Calculated properties

1. NbVO4 [I-4m2]: DFT (PBE) net magnetic moment μ 0.31 μB/atom
2. ZnCCo3 [Pm-3m]: DFT (PBE) net magnetic moment μ 0.22 μB/atom
3. Y2MnNiCo2 [Pmma], 1 + 1 superlattice: DFT (PBE) net magnetic moment μ 0.51 μB/atom
4. PdCo [P-3m1], 3 + 3 superlattice: DFT (PBE) net magnetic moment μ 1.03 μB/atom [measured: PdCo (phase not stated): saturation moment per atom 1.16 μB]
5. Mg2ZnCuO4 [P-6m2], 2 + 2 superlattice: DFT (PBEsol) net magnetic moment μ 0.01 μB/atom
6. CoO2, isolated sheet: DFT-LDA net magnetic moment μ 0.29 μB/atom
7. CoMnSi [P6_3/mmc]: r2SCAN meta-GGA net magnetic moment μ 1.08 μB/atom
8. InMn3C [Pm-3m]: DFT-LDA net magnetic moment μ 0.78 μB/atom
9. L10 PtCo, 1 + 1 superlattice: DFT (PBE) net magnetic moment μ 1.14 μB/atom [measured: PtCo (P4/mmm): net moment 1.2 μB/atom]
10. CoMnLa2Ge2 [P-4m2]: DFT (PBEsol) (remark: doubtful) net magnetic moment μ 0.23 μB/atom
11. Cr2Se2Te, isolated sheet, two layers, turned 180°, Te over Se: r²SCAN+rVV10 net magnetic moment μ 1.20 μB/atom
12. FeBr2, isolated sheet, two layers, turned 180°, Br over a deeper Br: DFT-LDA net magnetic moment μ 1.33 μB/atom
13. V2MoHfO8 [C222], 1 + 1 superlattice: PBE+U net magnetic moment μ 0.33 μB/atom
14. GdN [Fm-3m]: WC net magnetic moment μ 3.50 μB/atom [measured: saturation moment per atom 3.3 μB (0 K)]
15. bcc Fe [Im-3m]: WC net magnetic moment μ 2.07 μB/atom [measured: saturation moment per atom 2.2 μB (bcc)]
16. CrPI, sheet, two layers, parallel, P over Cr: rev-vdW-DF2 net magnetic moment μ 0.67 μB/atom